zircon-type LuVO₄ / r²SCAN (remark: the highest of several in any direction) / ωLO(Γ): 975 cm⁻¹
NaBaP₃O₉ (P2₁2₁2₁, No. 19) / LDA / cell volume per atom: 13 Å³/atom; vs lab value: volume 14.02 Å³/atom (diffraction)
HoPO₄ (I4₁/amd, No. 141) / r2SCAN+D4 / enthalpy of formation: -3.4 eV atom⁻¹; vs lab value: formation enthalpy -1972 kJ/mol (powder, 298.15 K, oxide-melt solution calorimetry)
Ni3Sn-type Sc₃In / PBE0 / cell length a: 6.389 Å / lattice constant c: 5.237 Å; vs lab value: a = 6.421, c = 5.183 Å (D0_19)
Cs2W3O9(TeO3) (P63) / optB88-vdW / enthalpy of formation: -2.3 eV atom⁻¹
9R-BaRuO₃ / PBE+D3 (remark: without LO-TO splitting) / highest-frequency Γ mode without LO–TO splitting: 632 cm⁻¹; vs lab value: highest zone-centre phonon 625 cm⁻¹ (9-layer polytype, single crystal, 300 K, Raman scattering)
fluorite UO₂ / BLYP / cell length a: 5.500 Å; vs lab value: a = 5.47 Å (cubic)
rock-salt EuSe / revPBE+D3 (remark: without LO-TO splitting) / highest-frequency Γ mode without LO–TO splitting: 151 cm⁻¹; vs lab value: zone-centre TO phonon 130 cm⁻¹ (cubic, 4.2 K, Raman scattering)